{"compound": "monoclinic La2CuIrO6", "space_group": "#12", "method": "r²SCAN", "volume [Å³ per atom]": 12.6}
{"compound": "triclinic CsIn2PuBr6", "space_group": "#1", "method": "r2SCAN+U", "volume [Å³ per atom]": 41.6}
{"compound": "tetragonal FrEuCl3", "space_group": "#127", "method": "r2SCAN+rVV10", "volume [Å³ per atom]": 34.7}
{"compound": "monoclinic DyFeGe2O7", "space_group": "#12", "method": "r2SCAN+U", "volume [Å³ per atom]": 12.3, "observed": "DyFeGe2O7 (P21/m): volume 12.25 Å³/atom (diffraction)"}
{"compound": "Ag3MgF7", "space_group": "C2/m", "method": "r²SCAN", "volume [Å³ per atom]": 13.3}
{"compound": "monoclinic C3H4BrCdN3S", "space_group": "#14", "method": "r2SCAN+rVV10", "volume [Å³ per atom]": 13.6, "observed": "volume 14.35 Å³/atom (296 K, diffraction)"}
{"compound": "monoclinic Rb3ScNp2Te6", "space_group": "#12", "method": "r2SCAN+rVV10", "volume [Å³ per atom]": 37.1}
{"compound": "rhombohedral Cs2PbNb6Cl18", "space_group": "#148", "method": "r2SCAN+rVV10", "volume [Å³ per atom]": 25.0, "observed": "volume 25.16 Å³/atom (293 K, diffraction)"}
{"compound": "tetragonal FeNi6Pd", "space_group": "#123", "method": "r²SCAN", "volume [Å³ per atom]": 11.3}
{"compound": "orthorhombic NiPt6Al", "space_group": "#69", "method": "r²SCAN", "volume [Å³ per atom]": 14.6}
{"compound": "Y3Co", "space_group": "C2/m", "method": "r²SCAN", "volume [Å³ per atom]": 27.0}
{"compound": "Nb2CoIrGe2", "space_group": "Pm", "method": "r²SCAN", "volume [Å³ per atom]": 16.6}
{"compound": "TlLu(SeO4)2", "space_group": "P-3m1", "method": "r²SCAN", "volume [Å³ per atom]": 18.0}
{"compound": "tetragonal Fe4Pd15Sn", "space_group": "#123", "method": "r²SCAN", "volume [Å³ per atom]": 14.7}
{"compound": "monoclinic K2MgSnCl6", "space_group": "#14", "method": "r2SCAN+rVV10", "volume [Å³ per atom]": 26.7}
{"compound": "tetragonal PrNdS2F2", "space_group": "#99", "method": "r²SCAN", "volume [Å³ per atom]": 18.2}